Simulation summary

Task: estimate the MACE-MPA-0+D3(BJ) (machine-learned potential) result for AuO₂Sc in #166 (+1% (0001) biaxial strain).
Answer: strain energy per atom 1.509 meV per atom and average of the two in-plane principal stresses (tension taken as positive) 1.728 GPa

Q: What does AFQMC give for BaBeGeO₄ in #8?
A: The E_coh is 5.603 eV/atom.

Task: estimate the BEEF-vdW result for HRbS in #63 ((001) in-plane biaxial strain of +2%, no out-of-plane cell relaxation).
Answer: strain energy per atom 1.417 meV per atom and average of the two in-plane principal stresses (tension taken as positive) 0.489 GPa

Q: What does r2SCAN give for B₄TaZr in #191 ((2+2) SL)?
A: The near-Fermi-level density of states (DOS, window half-width ≈ 0.4 eV) is 0.186 states/eV per atom.

Task: estimate the r2SCAN result for BaO₈P₂Si in #12 (-3% [010] uniaxial strain).
Answer: longest Ba–X distance (X = first-shell neighbor) 2.933 Å and average transverse strain 1.231 %

Task: estimate the PET-MAD-S 1.6 (machine-learned potential) result for Ba₂PbSrTe₄ in #10.
Answer: B0 35 GPa

Q: What does DD-PBE0 give for NiO in #166 (-2.25% [112̄0] uniaxial strain)?
A: The largest local magnetic moment (spin contribution) is 1.417 Bohr magnetons.
When unstrained NiO (rhombohedral, R-3m) is measured, the ordered moment is 2 μB (for Ni, neutron diffraction).

Q: What does PBEsol give for Ga₄Pt₂ScSr in #38?
A: The lowest zone-centre optic mode frequency (negative when imaginary) is 61.83 cm^-1, the λep is 0.580 and the electron mean free path at 300 K is 4.078 nm.

Task: estimate the PBEsol result for SrLaAg2P2 in P-3m1.
Answer: near-Fermi-level density of states (DOS, window half-width ≈ 0.2 eV) 0.382 states/eV per atom, Voigt–Reuss–Hill shear modulus 42.00 GPa, Hill-averaged Young's modulus 106.5 GPa, elastic stiffness c11 161.8 GPa, elastic stiffness c12 61.03 GPa and elastic stiffness c13 45.25 GPa

Q: What does r2SCANh give for Pt₂S₂Se₄Zr in #12?
A: The calculated VBM–CBM gap is 1.2 eV.

Q: What does r2SCAN give for Ir₄MgY in #216?
A: The mass per unit volume is 14.25 g/cm3, the average nearest-neighbor distance is 2.775 Å, the lattice constant a is 7.435 Å and the Mg-site bond length averaged over the 16 nearest neighbours is 3.116 Å.

Q: What does mBEEF give for marcasite FeS₂ in #58 (8 GPa)?
A: The cell volume per atom is 13 Å³/atom.
In experiments on FeS2 (Pnnm) at ambient pressure, the volume is 13.61 Å³/atom (diffraction).

Task: estimate the PBEsol result for BC₄CuN₄ in #215 (remark: without LO-TO splitting).
Answer: ω_max(Γ) 2266 cm^-1

Q: What does PBEsol give for marcasite-type FeSe₂ in #58 (+2% (010) biaxial strain) (remark: without LO-TO splitting)?
A: The ω_max(Γ) is 312 cm^-1.

Q: What does AM05 give for NbPdTi₂ in #225?
A: The E_form is -0.3 eV/atom.

Task: estimate the PBEsol result for MoV₄Zr in #216 (remark: without LO-TO splitting).
Answer: ω_max(Γ) 348 cm^-1

Task: estimate the WC result for ZrCu2Zn in Fm-3m.
Answer: calculated VBM–CBM gap 0.0 eV

Task: estimate the PBEsol result for Ce2O2Se in P-3m1.
Answer: lowest zone-centre optic mode frequency (negative when imaginary) 108.3 cm^-1

Task: estimate the r2SCAN result for Ca₂La₂Zn in #63.
Answer: E_form -0.1 eV/atom

Q: What does PBEsol give for Sr2AuCuAs2 in P-6m2?
A: The calculated VBM–CBM gap is 0.0 eV.

Task: estimate the PBEsol result for BiLu₂O₆Sb in #146.
Answer: B0 38 GPa

Task: estimate the PBEsol+SOC result for CoMn₂Sn in #216 (remark: doubtful: the run may have ended in a false, metastable or unconverged electronic or spin state).
Answer: magnetization M 1.9 Bohr magnetons per atom
Experiment gives it a saturation moment per atom of 0.745 μB (polycrystal, 5 K, SQUID).

Q: What does r2SCAN+D3(BJ)-ATM give for La3As2 in C2/m?
A: The cell volume per atom is 34 Å³/atom.

Task: estimate the AM05 result for Ba₆S₂Se₃Te in #12.
Answer: calculated VBM–CBM gap 1.9 eV